Computed values

| crystal | space group | case | functional | remark | result | expt. |
|---|---|---|---|---|---|---|
| SnPtS4 | P2/m | +2% biaxial strain in the (001) plane | PBE+D3(BJ) | - | lattice constant a 5.406 Å; lattice constant b 3.701 Å; lattice constant c 6.201 Å; density 5.917 g/cm³; mean distance to the nearest neighbour 2.431 Å; shortest distance from S to its first shell of neighbours 2.401 Å | - |
| VNi4As2 | P42/mnm | - | GGA-PBE | - | lattice constant a 6.991 Å; lattice constant c 3.698 Å | - |
| Al3 La2 O9 Ti1 | No. 65 | at 3 gigapascals | GGA-PBEsol | - | lattice constant a 5.245 Å; lattice constant b 15.59 Å; lattice constant c 3.709 Å; density 6.031 g/cm³; mean distance to the nearest neighbour 1.976 Å; mean distance from the Ti site to its 12 nearest neighbours 2.562 Å | - |
| orthorhombic PtSi | - | under biaxial strain of -1% in the (001) plane | GGA-PBEsol | - | lattice constant a 5.529 Å; lattice constant b 3.571 Å; lattice constant c 5.972 Å; density 12.57 g/cm³; mean distance to the nearest neighbour 2.417 Å; shortest distance from Pt to its first shell of neighbours 2.417 Å | PtSi (Pnma): a = 5.577 Å (diffraction, on the paper's own axes); unstrained PtSi (MnP type, Pnma): density 12.4 g/cm³ |
| Co1 Fe1 Mn1 Ni1 | No. 47 | uniaxially strained by -1% along [100] | GGA-PBEsol | - | lattice constant a 3.419 Å; lattice constant b 3.466 Å; lattice constant c 3.490 Å; density 9.173 g/cm³; mean distance to the nearest neighbour 2.434 Å; shortest distance from Co to its first shell of neighbours 2.434 Å | - |
| O5 Ta2 | No. 65 | under biaxial strain of +3% in the (001) plane | GGA-PBE | - | lattice constant a 3.987 Å; lattice constant b 13.54 Å; lattice constant c 3.878 Å; density 7.008 g/cm³; mean distance to the nearest neighbour 1.979 Å; shortest distance from O to its first shell of neighbours 1.940 Å | unstrained O5 Ta2 (β (orthorhombic)): density 8.18 g/cm³ (296 K) |
| La1 Na1 O6 Sn2 | No. 25 | - | DFT-LDA | - | lattice constant a 3.997 Å; lattice constant b 8.091 Å; lattice constant c 3.997 Å; density 6.363 g/cm³; mean distance to the nearest neighbour 2.117 Å | - |
| Ag5 Cu1 Sn6 | No. 164 | under biaxial strain of -0.5% in the (0001) plane | DFT-LDA | - | lattice constant a 4.222 Å; lattice constant c 16.16 Å; density 8.754 g/cm³; mean distance to the nearest neighbour 2.711 Å; shortest distance from Sn to its first shell of neighbours 2.691 Å; longest distance from Sn to its first shell of neighbours 2.828 Å | - |
| Mn2 S1 Se1 | No. 166 | - | GGA-PBEsol | not the ground state | lattice constant a 3.581 Å; lattice constant c 17.60 Å; density 5.630 g/cm³; mean distance to the nearest neighbour 2.500 Å; shortest distance from Mn to its first shell of neighbours 2.462 Å; longest distance from Mn to its first shell of neighbours 2.612 Å | - |
| Ag3 Au1 | No. 59 | uniaxially strained by +1.2% along [010] | GGA-PBEsol | - | lattice constant a 2.839 Å; lattice constant b 9.545 Å; lattice constant c 4.957 Å; density 12.87 g/cm³; mean distance to the nearest neighbour 2.839 Å; shortest distance from Ag to its first shell of neighbours 2.839 Å | - |
| Ca1 Mn1 O2 S1 | No. 123 | at 6 gigapascals | DFT-LDA | - | lattice constant a 3.669 Å; lattice constant c 4.538 Å; density 4.323 g/cm³; mean distance to the nearest neighbour 2.074 Å; shortest distance from Mn to its first shell of neighbours 1.835 Å; longest distance from Mn to its first shell of neighbours 1.835 Å | - |
| Mg3 S8 Zn5 | No. 6 | under biaxial strain of +2% in the (100) plane | r²SCAN | - | lattice constant a 6.610 Å; lattice constant b 3.954 Å; lattice constant c 12.93 Å; density 3.224 g/cm³; mean distance to the nearest neighbour 2.368 Å; shortest distance from Zn to its first shell of neighbours 2.335 Å | - |
| O5 Ti1 W1 | No. 107 | at 8 gigapascals | r²SCAN | - | lattice constant a 5.116 Å; lattice constant c 8.800 Å; density 4.495 g/cm³; mean distance to the nearest neighbour 1.823 Å; shortest distance from Ti to its first shell of neighbours 1.820 Å; longest distance from Ti to its first shell of neighbours 1.860 Å | - |
| Ir1 Pt1 W2 | No. 25 | under biaxial strain of -1.5% in the (100) plane | r²SCAN | - | lattice constant a 2.787 Å; lattice constant b 4.404 Å; lattice constant c 4.827 Å; density 21.16 g/cm³; mean distance to the nearest neighbour 2.717 Å; shortest distance from Pt to its first shell of neighbours 2.718 Å | - |
| Ni3 S2 | No. 155 | - | GGA-PBEsol | - | lattice constant a 5.638 Å; lattice constant c 7.006 Å; density 6.204 g/cm³; mean distance to the nearest neighbour 2.218 Å | a = 5.741, c = 7.139 Å, density 5.867 g/cm³ (heazlewoodite, at STP) |
| S1 Se1 Sn1 | - | isolated sheet | GGA-PBEsol | - | lattice constant a 3.720 Å; mean distance to the nearest neighbour 2.623 Å; height between the outermost atoms 3.061 Å; shortest distance from Se to its first shell of neighbours 2.682 Å; longest distance from Se to its first shell of neighbours 2.682 Å | - |